Simulation summary

B$_{6}$Ba$_{2}$O$_{6}$S$_{6}$Sn (space group R$\bar{3}$, #148); G0W0 from r²SCAN; one-shot GW band gap: 4.25 eV
orthorhombic HfO$_{3}$Sr (space group Pnma, #62); G0W0 from r²SCAN; one-shot GW band gap: 6.54 eV; vs observed: HfO3Sr (Pnma): band gap 6.1 eV (film, spectroscopic ellipsometry)